First-principles data

Calculations on the (10-10) surface plane of wurtzite CdTe (P6_3mc) (7.9 Å slab) with PBE0@PBE yield a valence band maximum below the vacuum level of 6.14 eV. Experimentally, CdTe (F-43m) has an ionisation energy of 5.8 eV. With r²SCAN, we obtain for an atomically thin sheet of PtTeSe4 a valence band maximum below the vacuum level of 5.24 eV. Calculations on the (11-20) surface plane of TlO3Cl (R3m) (8.9 Å slab) with GGA-PBEsol yield a valence band maximum below the vacuum level of 6.65 eV. With r²SCAN, we obtain for the (010) surface plane of CuScBaSe3 (P2_1/m) (4.0 Å slab) a valence band maximum below the vacuum level of 5.11 eV. Calculations on the (110) surface plane of PbCsI3 (Cmcm) (9.0 Å slab) with TPSS yield a valence band maximum below the vacuum level of 5.66 eV. Experimentally, PbCsI3 (orthorhombic perovskite, Pnma) has an ionisation energy of 6.25 eV (film, UPS with fitted band onset). With r²SCAN, we obtain for the (001) surface of KAuS3 (C2/c) (13.8 Å film) a valence band maximum below the vacuum level of 5.10 eV. With AM05, we obtain for the (100) surface of BiF3 (Pnma) (9.8 Å film) a valence band maximum below the vacuum level of 7.37 eV. With mBEEF, we obtain for the (100) surface of FrCdP (P4/nmm) (20.2 Å film) a valence band maximum below the vacuum level of 3.15 eV. With rVV10, we obtain for a sheet of Ge2PtSe2Te2 (C2/m) (1 layer) a valence band maximum below the vacuum level of 5.60 eV. Calculations on the (010) surface plane of HfKO3 (C2/c) (11.4 Å slab) with GGA-PBEsol yield a valence band maximum below the vacuum level of 2.42 eV. With LDA, we obtain for the (001) surface plane of TlBeBr3 (C2/m) (5.4 Å slab) a valence band maximum below the vacuum level of 6.64 eV. Calculations on the (001) surface plane of Ba2Si (Pnma) (14.9 Å slab) with HSE06 yield a valence band maximum below the vacuum level of 2.10 eV. Calculations on the (010) surface plane of In5AsSb4 (Imm2) (11.4 Å slab) with r²SCAN+rVV10 yield a valence band maximum below the vacuum level of 4.81 eV. Calculations on the (100) surface plane of TiSrN2 (P4/nmm) (17.3 Å slab) with HSE06 yield a valence band maximum below the vacuum level of 3.96 eV. With LAK, we obtain for an atomically thin sheet of NiO2 (R-3m) (number of layers: 2) a valence band maximum below the vacuum level of 8.83 eV. Calculations on the (100) surface of GaAl2N3 (C2/m) (18.5 Å film) with optB88-vdW yield a valence band maximum below the vacuum level of 4.99 eV. Calculations on the (010) surface plane of YAsS (Pnma) (3.8 Å slab) with LDA yield a valence band maximum below the vacuum level of 5.34 eV. With GGA-PBEsol, we obtain for the (11-20) surface of CsSrBiBr6 (P312) (11.5 Å film) a valence band maximum below the vacuum level of 6.47 eV. With HSE06, we obtain for the (010) surface plane of GaIn4PSb4 (Cm) (6.7 Å slab) a valence band maximum below the vacuum level of 5.06 eV. With r²SCAN, we obtain for the (11-20) surface plane of Cd3STe2 (P3m1) (8.9 Å slab) a valence band maximum below the vacuum level of 5.73 eV. Calculations on the (11-20) surface of CsMgTlCl6 (P312) (13.3 Å film) with GGA-PBEsol yield a valence band maximum below the vacuum level of 7.12 eV. Calculations on the (11-20) surface plane of ZnHgMg2Te4 (P3m1) (4.5 Å slab) with HSEsol yield a valence band maximum below the vacuum level of 6.22 eV. With LDA, we obtain for the (010) surface of RbNa4I5 (C2/m) (9.3 Å film) a valence band maximum below the vacuum level of 5.57 eV. With GGA-PBEsol, we obtain for the (11-20) surface plane of AlIn4N2As3 (R3m) (5.9 Å slab) a valence band maximum below the vacuum level of 4.97 eV.